Calculated properties

When hexagonal Mg3CuGa3Ge2 in P-62m, hexagonal is calculated with HSE06 hybrid DFT, the formation energy from the elements is -0.1 eV per atom.

When rhombohedral LiRuF6 in R-3, rhombohedral is calculated with LAK (remark: doubtful: it includes the strain energy of another functional's geometry), the formation energy from the elements is -2.4 eV per atom.

We ran PET-MAD-S 1.6 (machine-learned potential) on orthorhombic W2CSi in Pmm2, orthorhombic and found that its formation energy from the elements is 0.1 eV per atom.

We ran mBEEF on Ti2Ta4N3 in Cm and found that its formation energy from the elements is -1.1 eV per atom.

We ran r2SCAN+SOC on SrAg5 in F-43m and found that its formation energy from the elements is -0.1 eV per atom.

We ran HSE06 hybrid DFT on CoNiZnGe in I-4m2 and found that its formation energy from the elements is 0.0 eV per atom.

We ran r2SCAN meta-GGA on triclinic AgC2SeSO6F6 in P1, triclinic (remark: doubtful: it includes the strain energy of another functional's geometry) and found that its formation energy from the elements is -1.2 eV per atom.

When orthorhombic Lu2Mn3NiGe4 in C222, orthorhombic is calculated with DFT-LDA (remark: doubtful: it includes the strain energy of another functional's geometry), the formation energy from the elements is -0.5 eV per atom.

When rhombohedral YCoH6 in R-3m, rhombohedral is calculated with TPSS, the formation energy from the elements is -0.3 eV per atom.

We ran SevenNet-l3i5 (machine-learned potential) on orthorhombic TaNb3N4 in Cmm2, orthorhombic and found that its formation energy from the elements is -1.1 eV per atom.

When tetragonal Fe4Al3Ge in P4/mmm, tetragonal is calculated with RPA@PBEsol (remark: doubtful: it includes the strain energy of another functional's geometry), the formation energy from the elements is -0.2 eV per atom.

When orthorhombic Ca2Au2CoNiP4 in C222, orthorhombic is calculated with r2SCAN+rVV10 (remark: doubtful: it includes the strain energy of another functional's geometry), the formation energy from the elements is -0.6 eV per atom.

Experimentally, GeS2 (P21/c) has a formation enthalpy of -125 kJ/mol, or -0.431 eV per atom (at 298 K, by fluorine bomb calorimetry). We ran MACE-MPA-0 (machine-learned potential) on tetragonal GeS2 in I-42d, tetragonal (remark: doubtful: it includes the strain energy of another functional's geometry) and found that its formation energy from the elements is -0.3 eV per atom.

We ran HSE06 hybrid DFT on ZrTaIr6 in P4/mmm (remark: doubtful: it includes the strain energy of another functional's geometry) and found that its formation energy from the elements is -0.9 eV per atom.

We ran rev-vdW-DF2 on Sc2Bi3Sb3S12 in R3 (remark: doubtful: it includes the strain energy of another functional's geometry) and found that its formation energy from the elements is -0.8 eV per atom.

We ran mBEEF on rhombohedral Ca2BiSbO6 in R-3, rhombohedral and found that its formation energy from the elements is -2.2 eV per atom.